DFT results

Ge3SiO8 [Pmmm]; DFT-PBEsol; volume: 9.0 Å³/atom
CdCrF6 [R-3]; PET-OMat-S (machine-learned potential); volume: 15.3 Å³/atom; vs observed: volume 13.42 Å³/atom (diffraction)
CuAgCdGeTe4 [I-4]; HISS; volume: 30.2 Å³/atom
Ti6Nb4CoPd [I4/mmm], +1.5% equibiaxial strain in (110); MACE-MPA-0 (machine-learned potential); volume: 16.7 Å³/atom
Sr2PtZnN [P4/mmm]; MS-B86bl; volume: 23.3 Å³/atom
NbW2Mo9 [Immm]; PET-OMat-S (machine-learned potential); volume: 16.0 Å³/atom
LaInSe2 [Amm2]; mBEEF; volume: 26.7 Å³/atom
CaLaPt [Cmcm]; vdW-DF-cx; volume: 30.0 Å³/atom